With DFT (PBEsol), we obtain for orthorhombic AlVO4 (Cmcm) an average volume per atom of 11 Å^3/atom.

Calculations on Pd8AuIn2 (Immm) with r2SCAN meta-GGA yield an average volume per atom of 17 Å^3/atom.

With PET-OMat-S (machine-learned potential), we obtain for cubic Zr2C (Fd-3m) an average volume per atom of 17 Å^3/atom.

With r2SCAN+D3(BJ), we obtain for orthorhombic CaLa2Zn (Immm) an average volume per atom of 31 Å^3/atom.

With r2SCAN meta-GGA, we obtain for monoclinic ZrTiGeSi3 (C2) an average volume per atom of 16 Å^3/atom.

With PET-OMat-S (machine-learned potential), we obtain for SmRh2B2C (I4/mmm) an average volume per atom of 13 Å^3/atom.

With MACE-MPA-0 (machine-learned potential), we obtain for monoclinic Al2In4N4SbP (Cm) an average volume per atom of 18 Å^3/atom.

With DFT (PBEsol), we obtain for orthorhombic CdHg2S2Se (Cmc21) an average volume per atom of 26 Å^3/atom.

Calculations on hexagonal YbPt2B (P6222) with PET-OMat-S (machine-learned potential) yield an average volume per atom of 16 Å^3/atom.

Calculations on rhombohedral TiMoC (R3m) with r2SCAN+SOC yield an average volume per atom of 13 Å^3/atom.

With MACE-MPA-0 (machine-learned potential), we obtain for SmScO3 (Pnma) an average volume per atom of 13 Å^3/atom. In experiments on it, the volume is 12.70 Å³/atom (diffraction).

Calculations on Ti3S4Te2 (C2/m) with DFT-LDA yield an average volume per atom of 21 Å^3/atom.

With optB88-vdW, we obtain for orthorhombic CsTlK2S2 (Pmn21) an average volume per atom of 32 Å^3/atom.

With r2SCAN meta-GGA, we obtain for hexagonal TiIrCo (P63/mmc) an average volume per atom of 13 Å^3/atom.

With DFT (PBEsol), we obtain for rock-salt GaTe (Fm-3m) an average volume per atom of 24 Å^3/atom. As measured, GaTe (C2/m) has a volume of 29.94 Å³/atom (diffraction).

Calculations on Zr6In2N (Fm-3m) with PET-OMAD-S (machine-learned potential) yield an average volume per atom of 20 Å^3/atom.